Q: What does PET-MAD-S 1.6+D3(BJ) (machine-learned potential) give for ordered Al$_{0.25}$Ga$_{0.75}$P (P3m1, trigonal) (+1.8% shear deformation between [0001] and [1$\bar{1}$00])?
A: The lowest ω$_{opt}$(Γ) (< 0 if imaginary) is 66.17 cm-1.

Task: estimate the OFR2 result for CaRh2TlSi (I4mm) (at 5 GPa).
Answer: volume 18.2 A^3/atom

Q: What does HSE give for Ba$_{2}$YAu$_{5}$S$_{6}$ (C2/m, monoclinic) (at the lattice parameters of Ba$_{2}$YAg$_{5}$S$_{6}$)?
A: The computed band gap is 1.44 eV.

Task: estimate the GGA-PBEsol result for Li2CuSn (F-43m).
Answer: formation enthalpy -0.35 eV per atom

Task: estimate the TASK result for CsNa$_{2}$CuO$_{2}$ (I4/mmm, tetragonal).
Answer: effective mass of electrons 0.68 m₀

Task: estimate the TPSS result for Y$_{3}$ScC$_{2}$S$_{2}$ (P3m1, trigonal).
Answer: computed band gap 0.00 eV

Task: estimate the PET-OMat-S (machine-learned potential) result for rubidium niobate (P4mm, tetragonal).
Answer: volume 17.3 A^3/atom
When RbNbO3 (P-1) is measured, the volume is 17.27 Å³/atom (diffraction).

Task: estimate the GGA-PBEsol result for CaMg$_{2}$CdO$_{4}$ (Cmmm, orthorhombic).
Answer: compression modulus 139 GPa